Calculated properties

InTe (Fm-3m), -3% uniaxial strain along [111] by MS2 => density of states within about 0.2 eV of the Fermi level 0.449 states/eV per atom, mean Fermi velocity 10.19 10⁵ m/s, energy relative to the unstrained cell 2.918 meV/atom, uniaxial stress, positive in tension -0.945 GPa
MnCo3 intermetallic (R-3m), on the lattice of RuCo3 by r2SCAN => density of states within about 0.2 eV of the Fermi level 0.625 states/eV per atom, mean Fermi velocity 3.668 10⁵ m/s, spin polarisation near the Fermi level -53.44 %, largest spin moment on one atom 3.602 μB; vs observed: unstrained Co0.75Mn0.25 (alloy, Fm-3m): ordered moment 0.6 μB (for Co, average moment)
NbNi3 (Pm-3m) by GW (G0W0@PBE) => density of states within about 0.2 eV of the Fermi level 1.567 states/eV per atom, spin polarisation near the Fermi level 32.28 %
AgZr2Sn intermetallic (I4/mmm) by r2SCAN-L => density of states within about 0.2 eV of the Fermi level 0.828 states/eV per atom, mean Fermi velocity 3.463 10⁵ m/s
HfTiMoCu (P4mm) by HSE06 => density of states within about 0.2 eV of the Fermi level 0.655 states/eV per atom, mean Fermi velocity 4.543 10⁵ m/s
ScIrAg6 (Fm-3m) by HSE06 (remark: doubtful) => density of states within about 0.2 eV of the Fermi level 0.369 states/eV per atom
BaSrCa2Li (P4/mmm), on the lattice of BaSrCa2Cu by PBEsol => density of states within about 0.2 eV of the Fermi level 1.435 states/eV per atom, Drude plasma energy (mean over directions) 1.855 eV, Drude plasma energy (in the basal plane) 1.840 eV, Drude plasma energy (along c) 1.884 eV, resistivity times mean free path, ρλ (mean over directions) 29.47 10⁻¹⁶ Ω m², resistivity times mean free path, ρλ (in the basal plane) 29.97 10⁻¹⁶ Ω m²
dititanium carbide (Ti2C) (P42/mnm) by HSE06 => density of states within about 0.2 eV of the Fermi level 0.443 states/eV per atom
HfNbFe intermetallic (Imma) by PBEsol+SOC => density of states within about 0.2 eV of the Fermi level 0.849 states/eV per atom
Z-phase NbCrN, +4.5% shear strain between [100] and [001] by r2SCAN => density of states within about 0.2 eV of the Fermi level 0.370 states/eV per atom, energy relative to the unstrained cell 9.277 meV/atom, shear stress 5.921 GPa
Pd2AuAl3 (P4/mmm) by WC => density of states within about 0.2 eV of the Fermi level 0.259 states/eV per atom
platinum digermanide (PtGe2) (Fm-3m) by TM => density of states within about 0.2 eV of the Fermi level 0.436 states/eV per atom, mean Fermi velocity 6.961 10⁵ m/s
Heusler MnCo2Sn, -1.5% biaxial strain in the (001) plane by PBEsol => density of states within about 0.2 eV of the Fermi level 0.326 states/eV per atom, mean Fermi velocity 5.337 10⁵ m/s, spin polarisation near the Fermi level 83.08 %, largest spin moment on one atom 3.129 μB, energy relative to the unstrained cell 4.006 meV/atom, mean in-plane stress, positive in tension -3.416 GPa; vs observed: unstrained MnCo2Sn (L2_1, Fm-3m): ordered moment 3.6 μB (for Mn)
barium silver silicide BaAg2Si2 (I4/mmm), -2% biaxial strain in the (110) plane by HSE06 => density of states within about 0.2 eV of the Fermi level 0.321 states/eV per atom, energy relative to the unstrained cell 7.314 meV/atom, mean in-plane stress, positive in tension -2.706 GPa
Nb2Mo3 intermetallic (R-3m), at 6 GPa by PBEsol => density of states within about 0.2 eV of the Fermi level 0.572 states/eV per atom
RhSn2 intermetallic (I4/mcm) by HISS => density of states within about 0.2 eV of the Fermi level 0.272 states/eV per atom
lanthanum platinum silicide LaPt2Si (R-3m) by r2SCAN => density of states within about 0.2 eV of the Fermi level 0.429 states/eV per atom, mean Fermi velocity 6.379 10⁵ m/s, Drude plasma energy (mean over directions) 5.307 eV, Drude plasma energy (in the basal plane) 6.095 eV, Drude plasma energy (along c) 3.192 eV, resistivity times mean free path, ρλ (mean over directions) 13.47 10⁻¹⁶ Ω m²
Zr2N2Te (P63/mmc), at 5 GPa by LDA => density of states within about 0.2 eV of the Fermi level 0.107 states/eV per atom
MoGeSi (Cmmm) by MS0 => density of states within about 0.2 eV of the Fermi level 0.093 states/eV per atom
Cu3CeBi2 intermetallic (P-3m1) by HISS => density of states within about 0.2 eV of the Fermi level 0.688 states/eV per atom, spin polarisation near the Fermi level 87.54 %, largest spin moment on one atom 1.195 μB
ordered GaAs0.4Sb0.6 (R-3m), on the lattice of In5As2Sb3 by r2SCAN (remark: doubtful: this method may have relaxed the cell to another structure than the given one) => density of states within about 0.2 eV of the Fermi level 0.504 states/eV per atom
BaAgInSn2 intermetallic (Imm2) by PBEsol => density of states within about 0.2 eV of the Fermi level 0.328 states/eV per atom, shear modulus (Hill average) 18.62 GPa, Young's modulus (Hill average) 49.81 GPa, Drude plasma energy (mean over directions) 4.045 eV, resistivity times mean free path, ρλ (mean over directions) 23.02 10⁻¹⁶ Ω m², Poisson's ratio (Hill average) 0.337
Sr2IrCd intermetallic (Cm), +0.75% biaxial strain in the (001) plane by PBEsol => density of states within about 0.2 eV of the Fermi level 0.701 states/eV per atom, mean Fermi velocity 3.945 10⁵ m/s, energy relative to the unstrained cell 1.265 meV/atom, mean in-plane stress, positive in tension 0.785 GPa
barium tin germanide BaSn2Ge2 (I4/mmm) by HISS+SOC => density of states within about 0.2 eV of the Fermi level 0.314 states/eV per atom